Computed values

PBE0@PBE predicts that GeSiS₄ (I4̄, tetragonal) (+1.5% uniaxial strain along [001]) has a computed minimum vertical band gap of 4.336 eV.
HSE06@PBE gives CsRbMgSe₂ (P4̄m2, tetragonal) a computed minimum vertical band gap of 2.650 eV.
LDA gives 1T-HfS₂ (P3̄m1, trigonal) (+2% biaxial strain in the (0001) plane, other dimensions held) a computed minimum vertical band gap of 1.574 eV.
When GeO2 (rutile, P42/mnm) is measured, the band gap is 4.68 eV. PBEsol predicts that GeO₂ (I4₁/amd, tetragonal) has a computed minimum vertical band gap of 2.905 eV.
When In0.5Ga0.5N (alloy, wurtzite, P63mc) is measured, the band gap is 1.75 eV (film, 295 K, optical absorption). HSE06@PBE gives InGaN2 (Pmc21) (-1.5% uniaxial strain along [001], other dimensions held) a computed minimum vertical band gap of 1.522 eV.
HSE06 gives LuInGa2O6 (P-3m1) (on the lattice of ScInGa2O6) a computed minimum vertical band gap of 4.072 eV.
Measurements on unstrained GaN (zincblende, F-43m) find a band gap of 3.23 eV (direct, modulated photoreflectance). mBJ predicts that zinc-blende GaN (F-43m) (+1.5% uniaxial strain along [111]) has a computed minimum vertical band gap of 2.817 eV.
HSE06@PBE predicts that antifluorite Li₂Te (Fm3̄m, cubic) (at 1.5 GPa) has a computed minimum vertical band gap of 4.156 eV.
GW (G₀W₀@PBE) gives ScGe₂SbTe₅ (P3m1, trigonal) (+2.4% biaxial strain in the (0001) plane) a computed minimum vertical band gap of 0.558 eV.
rev-vdW-DF2 gives Cd₂Ga₂O₅ (P3̄m1, trigonal) a computed minimum vertical band gap of 0.859 eV.
PBEsol0 gives Ge₃Si₅ (Amm2, orthorhombic) a computed minimum vertical band gap of 1.762 eV.
HSE03 predicts that BaCaTi₂O₆ (P4mm, tetragonal) has a computed minimum vertical band gap of 3.336 eV.